We ran PBE0@PBE on HfSn3O8 (P2/m) and found that its computed minimum direct band gap is 4.106 eV.
When LiAgTaNbO6 (R3, No. 146) is calculated with HSE06@PBE, the computed minimum direct band gap is 4.094 eV.
We ran DFT (PBEsol) on Na3PS4 (sodium thiophosphate) (I-43m, No. 217) and found that its volume is 20.7 A^3/atom. In experiments on Na3PS4 (P-421c), the volume is 21.44 Å³/atom (300 K, diffraction).
When SiGe (Pmma) is calculated with Tersoff (force field), the volume is 21.3 A^3/atom.
When TiPtNi2Si4 (Pm, No. 6) is calculated with DFT (PBEsol), the shortest bond length from Ni to its first coordination sphere is 2.311 angstrom and the distance from Ni to its farthest first-shell neighbor is 2.452 angstrom.
We ran TPSS on CaCu5-type lanthanum pentanickel (P6/mmm, No. 191) and found that its net magnetic moment μ is 0.24 μB per atom.
We ran DFT-LDA on MgHg3Zn4S8 (Pm, No. 6) (+1.5% uniaxial strain along [100]) and found that its effective mass of electrons is 0.09 m_0.
We ran r2SCAN meta-GGA on HfNbMo2 (P2/m, No. 10) and found that its DOS within ~0.2 eV of EF is 0.989 states/eV per atom and its mean carrier speed at the Fermi energy is 4.538 10⁵ m/s.
We ran DFT (PBE) on Ca5Co2Cd (I4/mcm, No. 140) and found that its largest on-site spin moment is 1.250 μ_B.
We ran rev-vdW-DF2 on Ti2CO2 (I4/mmm, No. 139) and found that its volume is 12.6 A^3/atom.
We ran Vashishta (force field) on α-cristobalite silicon dioxide (+1% uniaxial strain along [110]) and found that its ΔE vs. the undeformed cell is 0.220 meV/atom and its σ (uniaxial, tension positive) is 0.510 GPa.
When WMoN2 (P6_3/mmc, No. 194) (+2% uniaxial strain along [1-100]) is calculated with DFT-LDA (remark: doubtful), the ΔE vs. the undeformed cell is 6.199 meV/atom.